Computed values

We ran PET-MAD-S 1.6 (machine-learned potential) on ordered InTe0.5S0.5 (space group Ima2) and found that its heat of formation is -0.47 eV atom⁻¹.

When SnSiO4 (space group C2) (at 3 GPa) is calculated with PBEsol+D3(BJ), the electron effective mass m* is 0.72 m_0.

We ran PBE+D4 on Cs2Rb2Cl3Br (space group P4mm) ((100) in-plane biaxial strain of +0.8%) and found that its calculated minimum vertical band gap is 4.615 eV.

When ordered Ga0.5Al0.5N (space group Cm) is calculated with SevenNet-0 (machine-learned potential), the heat of formation is -0.99 eV atom⁻¹.

We ran DFT-PBEsol on ordered InP0.4Sb0.6 (space group Imm2) (-1% [010] uniaxial strain) and found that its cell volume per atom is 30.5 Å^3/atom.

When α-germanium nitride (-2.25% [1-100] uniaxial strain) is calculated with DFT-PBE, the calculated bandgap is 2.50 eV.

When Sr2TiSnO6 (space group Fm-3m) is calculated with DFT-PBEsol, the ε_s is 49.1.

We ran PBE+D3(BJ) on HfTiBr5Cl3 (space group P1) ((001) in-plane biaxial strain of -3%) and found that its maximum first-shell bond length around chlorine is 2.605 Å and its out-of-plane strain normal to (001) is 2.583 %.

We ran DFT-PBE on CoNiGeSi (space group P21) (+1.2% [010] uniaxial strain) and found that its a-axis length is 4.546 Å, its cell length b is 4.640 Å, its unit cell dimension c is 4.561 Å, its mass per unit volume is 7.537 g/cm3, its mean nearest-neighbour (NN) spacing is 2.354 Å and its minimum distance from Co to its nearest neighbors is 2.315 Å.

We ran DFT-PBEsol on MnFeNi2 (space group Imm2) ((100) in-plane biaxial strain of -1%) and found that its a-axis length is 3.519 Å, its cell length b is 3.453 Å, its unit cell dimension c is 6.925 Å, its mass per unit volume is 9.007 g/cm3, its mean nearest-neighbour (NN) spacing is 2.433 Å and its minimum distance from Mn to its nearest neighbors is 2.434 Å.

When a free-standing 2D crystal of InSe (indium monoselenide) (under an in-plane biaxial strain of +2%) is calculated with DFT-PBE, the strain energy is 5.307 meV per atom and the avg. in-plane σ_2D (tension > 0) is 1.151 N/m.

When MgO2 (magnesium peroxide) (space group Fm-3m) is calculated with RPBE, the mean density of states in a window of roughly ±0.2 eV centred on E_F is 1.177 states/eV per atom, the avg. Fermi velocity v_F is 3.647 10⁵ m/s and the energy relative to the Pa-3 phase is 630.4 meV per atom.

When a free-standing 2D crystal of ZrTe2 (zirconium ditelluride) is calculated with PET-OMAD-S (machine-learned potential) (remark: without LO-TO splitting), the top zone-centre optical mode is 224 cm⁻¹.

We ran DFT (LDA) on WC-type molybdenum mononitride (space group P-6m2) and found that its mean density of states in a window of roughly ±0.2 eV centred on E_F is 0.520 states/eV per atom and its avg. Fermi velocity v_F is 6.506 10⁵ m/s.

When zinc-blende cadmium selenide is calculated with RPBE, the Voigt–Reuss–Hill shear modulus is 14.82 GPa, the VRH Young's modulus is 39.47 GPa, the second-order elastic constant C11 is 50.80 GPa, the second-order elastic constant C12 is 33.17 GPa and the second-order elastic constant C44 is 20.99 GPa. Experiment gives CdSe (F-43m) a Young's modulus of 53 GPa (film, on GaSb (211)B substrate, nanoindentation). Experiment gives CdSe (P63mc) a shear modulus of 15.3 GPa.

When ZnCr2O4 (zinc chromite) (space group I41/amd) ((001) plane strained biaxially by +2.25%, remaining dimensions unchanged) is calculated with DFT-PBEsol, the total magnetic moment per atom is 0.00 μ_B/atom.

We ran DFT-PBEsol on Pb5Ge2Si5 (space group P3m1) (remark: doubtful: it includes the strain energy of another functional's geometry) and found that its heat of formation is 0.24 eV atom⁻¹.

When Na2TaNbO6 (space group R3) is calculated with DFT-PBE, the electron effective mass m* is 2.96 m_0.

We ran DFT (LDA) on ordered Mg0.5Zn2.5Sb2 (space group P-42m) (remark: doubtful) and found that its mean density of states in a window of roughly ±0.2 eV centred on E_F is 0.219 states/eV per atom.

When 1T-hafnium diselenide (space group P-3m1) ((0001) in-plane biaxial strain of -2%) is calculated with PET-MAD-S 1.6+D3(BJ) (machine-learned potential), the strain energy is 8.828 meV per atom and the average in-plane stress (tensile positive) is -2.946 GPa.

We ran PET-MAD-S 1.6 (machine-learned potential) on PtSb (space group Fm-3m) and found that its cell volume per atom is 21.1 Å^3/atom. Experimentally, PtSb (P63/mmc) has a volume of 20.10 Å³/atom (diffraction).

We ran RPBE on ordered Si0.5Ge0.5 (space group P63/mmc) (remark: doubtful: it includes the strain energy of another functional's geometry) and found that its energy relative to the Imm2 phase is 351.5 meV per atom.

We ran RPBE+D3 on antiperovskite Ca3SnO (space group Pm-3m) (+2.25% [001] uniaxial strain) and found that its lowest zone-centre optic mode frequency (negative when imaginary) is 92.75 cm⁻¹.

When Ba2TiRuO6 (space group Fm-3m) is calculated with SevenNet-0 (machine-learned potential), the bulk modulus K is 151 GPa.